* AgLi₃H₈N₄ in I4̄, under biaxial strain of -3% in the (001) plane: AM05 m_h* (harmonic average over directions) 2.463 m_0, E_strain 2.377 meV per atom, average in-plane stress (tensile positive) -1.608 GPa
* KYCr₂O₆ in P6̄m2: PBE formation energy from the elements -2.06 eV per atom
* TiSSe, sheet, biaxially strained in plane by +1%: PET-OMat-S (machine-learned potential) lowest optical-branch frequency at the BZ center (negative for an imaginary mode) 61.69 cm-1
* IrCoAgAl in F4̄3m, in the IrCoNiAl lattice: PBE mean nearest-neighbour (NN) spacing 2.534 Å, mean Ag-site bond distance (CN = 8) 2.534 Å
* Ga₂InBi₃ in P3̄m1: PBEsol mean atomic volume 26.4 A^3/atom
* ilmenite NaBiO₃: PBE mean atomic volume 15.5 A^3/atom; vs measured: volume 14.31 Å³/atom (diffraction)
* cubic pyrochlore Ca₂Nb₂O₇, under biaxial strain of +1% in the (110) plane: PBEsol mean atomic volume 13.0 A^3/atom; vs measured: unstrained Ca2Nb2O7 (Fd-3m): volume 12.56 Å³/atom (diffraction)
* InGa₅As₆ in P3m1, ε_[0001] = -2%, uniaxial: PBEsol0 calculated band gap 1.55 eV